We ran r2SCAN meta-GGA on InB6N4Sb3 in Imm2 and found that its density is 5.943 g/cc, its mean nearest-neighbour (NN) spacing is 1.909 Å, its a-axis lattice constant is 3.197 Å, its unit cell dimension b is 3.201 Å, its unit-cell parameter c is 32.82 Å and its mean distance between the antimony site and the 4 closest atoms is 2.174 Å.
We ran r2SCAN meta-GGA on Bi2Sn3Se3Te3 in C2/m and found that its density is 6.733 g/cc, its mean nearest-neighbour (NN) spacing is 2.984 Å, its a-axis lattice constant is 13.85 Å, its unit cell dimension b is 6.100 Å, its unit-cell parameter c is 8.636 Å and its conventional-cell β is 109.6 °.
When L10 CoPt in P4/mmm is calculated with DFT (PBEsol), the density is 16.33 g/cc, the mean nearest-neighbour (NN) spacing is 2.623 Å, the a-axis lattice constant is 2.656 Å, the unit-cell parameter c is 3.662 Å and the mean distance between the cobalt site and the 12 closest atoms is 2.634 Å. When it is measured, a = 2.691, c = 3.684 Å (diffraction). When CoPt (phase not stated) is measured, the density is 15.7 g/cm³ (X-ray density).
When V2Mn in P-3m1 is calculated with r2SCAN meta-GGA, the density is 7.169 g/cc, the mean nearest-neighbour (NN) spacing is 2.486 Å, the a-axis lattice constant is 4.097 Å, the unit-cell parameter c is 4.998 Å and the mean distance between the manganese site and the 8 closest atoms is 2.502 Å.
We ran DFT (PBEsol) on SnZn3S2Se2 in Cmm2 and found that its density is 4.934 g/cc, its mean nearest-neighbour (NN) spacing is 2.398 Å, its a-axis lattice constant is 7.738 Å, its unit cell dimension b is 9.098 Å, its unit-cell parameter c is 5.133 Å and its mean distance between the tin site and the 4 closest atoms is 2.744 Å.
We ran r2SCAN meta-GGA on PbRu2La2Si in P4mm and found that its density is 8.318 g/cc, its mean nearest-neighbour (NN) spacing is 2.727 Å, its a-axis lattice constant is 4.454 Å, its unit-cell parameter c is 7.196 Å and its mean distance between the lead site and the 4 closest atoms is 2.763 Å.
We ran rev-vdW-DF2 on Sn3V2S3Se7 in P3m1 and found that its density is 5.369 g/cc, its mean nearest-neighbour (NN) spacing is 2.606 Å, its a-axis lattice constant is 3.675 Å, its unit-cell parameter c is 29.27 Å and its mean distance between the tin site and the 6 closest atoms is 2.679 Å.
When RhCrV2Ta2 in P-1 is calculated with r2SCAN meta-GGA, the density is 11.66 g/cc, the mean nearest-neighbour (NN) spacing is 2.632 Å, the a-axis lattice constant is 5.145 Å, the unit cell dimension b is 6.121 Å and the unit-cell parameter c is 6.152 Å.